With an optimally tuned hybrid with spin-orbit coupling, we obtain for Ba3P14 [C2] a calculated band gap of 2.4 eV.
With r²SCAN+U, we obtain for Cs3Co2O5 [Cm] a calculated band gap of 1.5 eV.
Calculations on PbPd2O6 [P-31m] with an optimally tuned hybrid with spin-orbit coupling yield a calculated band gap of 1.9 eV.
Calculations on vacancy-ordered double perovskite cesium tellurium iodide with HSE06 hybrid DFT yield a calculated band gap of 1.9 eV. In the lab, it shows an optical gap of 1.59 eV (approximate, UV-visible diffuse reflectance).
Calculations on double perovskite Ba2MgMoO6 with r2SCAN meta-GGA yield a calculated band gap of 2.5 eV. Experimentally, it has a band gap of 2.7 eV (powder, diffuse reflectance).
With HSE06 hybrid DFT, we obtain for Be11C4N2 [R-3m] a calculated band gap of 1.8 eV.
With HSE06 hybrid DFT, we obtain for Y2ScRhSe6 [P2_1/c] a calculated band gap of 1.1 eV.
Calculations on YIr4B4 [P4_2/nmc] with r2SCAN meta-GGA yield a calculated band gap of 0.0 eV.